## Ca3BiAs [Pmmn], hole transport
HSE06+SOC results
Seebeck coefficient at 600 K (doping 1e+18 per cm³): 574 μV/K
Seebeck coefficient at 600 K (doping 1e+19 per cm³): 377 μV/K
Seebeck coefficient at 600 K (doping 1e+20 per cm³): 188 μV/K
Seebeck coefficient at 600 K (doping 1e+21 per cm³): 64 μV/K

## ε-VO(PO4) [Cc]
r²SCAN results
largest Pockels coefficient: 10.6 pm/V
largest n3r: 88.8 pm/V
largest n3r over the permittivity along the field: 7.67 pm/V

## LiSi2N3 [Cmc21], holes
HSE06+SOC results
Seebeck coefficient at 900 K (doping 1e+18 per cm³): 803 μV/K
Seebeck coefficient at 900 K (doping 1e+19 per cm³): 605 μV/K
Seebeck coefficient at 900 K (doping 1e+20 per cm³): 407 μV/K
Seebeck coefficient at 900 K (doping 1e+21 per cm³): 211 μV/K

## Cs2PSe5 [P-1], electrons
r²SCAN+SOC results
Seebeck coefficient at 600 K (doping 1e+18 per cm³): -646 μV/K
Seebeck coefficient at 600 K (doping 1e+19 per cm³): -448 μV/K
Seebeck coefficient at 600 K (doping 1e+20 per cm³): -252 μV/K
Seebeck coefficient at 600 K (doping 1e+21 per cm³): -62 μV/K

## Cd3TeSe2 [Fdd2], at 300 K
r²SCAN+rVV10 results
median free path (heat carriers): 110 nm
median speed (heat carriers): 1.6 km/s
median lifetime (heat carriers): 66 ps

## wurtzite ZnS, at 300 K
r²SCAN results
lattice thermal conductivity: 37 W/(m K)
isotopically pure lattice thermal conductivity: 41 W/(m K)
lattice thermal conductivity in 100 nm grains: 11 W/(m K)
lattice thermal diffusivity: 19 mm²/s
isochoric heat capacity: 1.91 MJ/(m³ K)
heat capacity weighted anharmonic linewidth percent of frequency: 1.8
lab value: ZnS (F-43m): thermal conductivity 27 W/(m K) (300 K)

## CaPtTeO6 [P312], n-type carriers
r²SCAN+SOC results
Seebeck coefficient at 900 K (doping 1e+18 per cm³): -804 μV/K
Seebeck coefficient at 900 K (doping 1e+19 per cm³): -605 μV/K
Seebeck coefficient at 900 K (doping 1e+20 per cm³): -407 μV/K
Seebeck coefficient at 900 K (doping 1e+21 per cm³): -213 μV/K

## Ni5Al3 [Cmmm], at 600 K
r²SCAN results
cubic forces at classical thermal displacements percent of harmonic: 21
four phonon percent of heat carrying phonons scattering: 10
tunnelling percent of conductivity: 7